Q: What does r2SCAN give for ordered Ge0.5Si0.5PN3 in No. 15?
A: The cell volume per atom is 8.8 Å^3/atom.

Task: estimate the PBE result for Hf2Co in I4/mcm.
Answer: cell volume per atom 18.1 Å^3/atom

Experiment gives LiMnO2 (Pmmn) a volume of 9.26 Å³/atom (diffraction).
Q: What does r2SCAN+U+rVV10 give for LiMnO2 in Pnma?
A: The cell volume per atom is 9.0 Å^3/atom.

Experiment gives Cd2P3I (Cc) a volume of 23.74 Å³/atom (diffraction).
Task: estimate the r2SCAN+D4 result for Cd2P3I in C2/c.
Answer: cell volume per atom 23.9 Å^3/atom

Task: estimate the r2SCAN result for AgRhLi2 in No. 225.
Answer: cell volume per atom 13.3 Å^3/atom

Task: estimate the r2SCAN+rVV10 result for KMnHO in Cc.
Answer: cell volume per atom 15.2 Å^3/atom

Task: estimate the r2SCAN result for ZrTa2WOs2 in P4/mmm.
Answer: cell volume per atom 16.8 Å^3/atom

Task: estimate the r2SCAN result for Co15Th2Li2 in No. 166.
Answer: cell volume per atom 13.2 Å^3/atom